First-principles data

At the r2SCAN+D3(BJ) level, Al2CuSe4 [R-3m] (remark: doubtful: two programs disagree under rev-vdW-DF2) shows a cell parameter along the c axis of 38.48 Å.
According to PBEsol, Ag2CuAu9 [Cmmm] (external pressure of 16 GPa) has a density of electronic states g(E) within roughly 0.4 eV on either side of the Fermi level of 0.257 states/eV per atom.
At the SCAN level, Au2InSb [P4/mmm] shows a density of electronic states g(E) within roughly 0.2 eV on either side of the Fermi level of 0.361 states/eV per atom and a mean Fermi speed of 11.40 10⁵ m/s.
According to HSE06, Hf2CAs [P63/mmc] ((0001) plane strained biaxially by +1%) has a density of electronic states g(E) within roughly 0.2 eV on either side of the Fermi level of 0.358 states/eV per atom, a strain energy per atom of 3.081 meV per atom and a direction-averaged in-plane stress σip (positive for tension) of 2.904 GPa.
At the r2SCAN+rVV10 level, C4H5NO3 [P212121] (external pressure of 2 GPa) shows a mean atomic volume of 8 Å3/atom. Measurements on C4H5NO3 (P212121) at ambient pressure find a volume of 9.60 Å³/atom (295 K, diffraction).
According to PBEsol, CuAuRb2Te2 [C2/m] has an electron effective mass of 0.30 m_0.
According to CHGNet 0.3.0+D3(BJ) (machine-learned potential), CaCl2 [Pnma] (remark: doubtful: it relaxed to a cell whose proportions differ from the given one's by over 8%) has a modulus of rigidity (Hill average) of 4.31 GPa, a Hill Young's modulus EH of 12.06 GPa, a Poisson's ratio from the Hill-averaged bulk and shear moduli of 0.399, a polycrystalline longitudinal elastic wave velocity vl of 3.425 km s⁻¹, a transverse acoustic velocity vT in polycrystalline form of 1.404 km s⁻¹ and a θD^el of 155.7 K.
According to BEEF-vdW, Ag4B4TeSSe6 [P1] has a ΔHf of 0.0 eV/atom.